Computed values

Crystal & Space group & System & experimental value & Theory & Remark & Result \\
\hline
BiClMg₂ & R3m, no. 160 & - & - & HSE06 & - & theoretical band gap 0.59 eV \\
HfO₁₀Zr₄ & R3̄m, no. 166 & P = 20 GPa & - & r2SCAN & - & theoretical band gap 4.11 eV \\
BaBiNaO₆Zr & P4₂/mmc, no. 131 & - & - & MACE-MPA-0 (machine-learned potential) & - & highest zone-center phonon frequency of the computed cell 744.0 cm⁻¹; energy relative to the F4̄3m ordering -0.791 meV/atom \\
CrMnO₄ & Cmmm, no. 65 & - & - & PBE & - & D(E) averaged from about 0.2 eV below to about 0.2 eV above E_F 0.305 states/eV per atom; spin polarisation near the Fermi level -77.54 %; highest spin magnetic moment among all atomic sites 2.487 μB \\
rhombohedral YOF & R-3m & started as C2/m & formation enthalpy = -4.266 eV/atom (powder, 298 K, oxide melt drop solution calorimetry) & SevenNet-l3i5 (machine-learned potential) & - & heat of formation -3.87 eV/atom \\
AlGaN₂ & R3m, no. 160 & uniaxial strain ∥ [112̄0]: +1.5% & - & LDA & - & theoretical band gap 2.66 eV \\
Ba3MgSi8 & Cmmm & - & - & SevenNet-l3i5 (machine-learned potential) & - & lowest zone-center optical phonon frequency (negative if imaginary) -111.3 cm⁻¹ \\
Cr10In2SnGe3 & Fmm2 & - & - & PBE & - & lattice parameter along the a axis 4.847 Å; lattice parameter b 14.46 Å; unit cell dimension c 13.85 Å \\
Al₃N₇Sc₄ & R3̄m, no. 166 & R3̄m site ordering, fraction of unlike pairs = 14% & - & r2SCAN & - & density 4.221 g/cm³; mean nearest-neighbour (NN) spacing 2.151 Å; lattice parameter along the a axis 3.053 Å; unit cell dimension c 52.45 Å \\
Sr2InPO6 & P4/mmm & - & - & PBEsol & - & volume 12.2 Å³ per atom \\
MoSe2 & - & sheet, +2% biaxial strain in its plane & - & PBEsol & - & strain energy per atom 10.03 meV/atom; mean normal membrane stress (tension positive) 2.662 N/m \\
HfNNbO₃ & P2₁, no. 4 & - & - & PBEsol & - & low-frequency dielectric constant 22.7 \\
Cd₂SSe & Cm, no. 8 & Cm site ordering, fraction of unlike pairs = 56% & - & PET-OMAD-S (machine-learned potential) & - & heat of formation -0.60 eV/atom \\
CuPt-type GaInP₂ & - & uniaxial strain ∥ [0001]: +1% & GaInP2 (partially ordered, R3m): electron mass = 0.08 m_e (film, from linear shift of interface free-electron to acceptor line in GaAs/GaInP2 heterostructure, magneto-photoluminescence) & PW91 & - & effective mass of electrons 0.05 m0 \\
NbSi₃V₄ & I4/mcm, no. 140 & biaxially strained by +1.2% in the (001) plane & - & r2SCAN & - & volume 13.8 Å³ per atom \\
NbRu₂Ti & Fm3̄m, no. 225 & - & - & PBE & doubtful & D(E) averaged from about 0.2 eV below to about 0.2 eV above E_F 0.870 states/eV per atom \\
Cd₂CsF₆Rb & Fm3̄m, no. 225 & uniaxial strain ∥ [111]: +2% & - & PW91 & - & theoretical band gap 3.25 eV \\
Co₄Si₄TiV₃ & Pm, no. 6 & - & - & PET-OMat-S (machine-learned potential) & - & lowest zone-center optical phonon frequency (negative if imaginary) 140.3 cm⁻¹ \\
Pt₃RuSi₄Zr₄ & Pm, no. 6 & - & - & SevenNet-0 (machine-learned potential) & - & B_0 179 GPa \\
LaRhSi₃ & I4mm, no. 107 & +2.4% [100]/[001] shear strain & - & PBEsol & - & D(E) averaged from about 0.2 eV below to about 0.2 eV above E_F 0.353 states/eV per atom; strain energy per atom 2.269 meV/atom; τ_shear 1.739 GPa \\
C₂TiW & P4/mmm, no. 123 & - & - & revPBE & - & volume 10.4 Å³ per atom \\
Na2LaNdO4 & I-4m2 & - & - & MACE-MPA-0 (machine-learned potential) & - & heat of formation -2.81 eV/atom \\
AsIn₄PSb₂ & Cm, no. 8 & - & - & PET-OMAD-S (machine-learned potential) & without LO-TO splitting & ω_max(Γ) 296 cm⁻¹ \\
In4Se3S & P3m1 & P3m1 order with 0% unlike pairs & - & LDA & - & heat of formation -0.54 eV/atom \\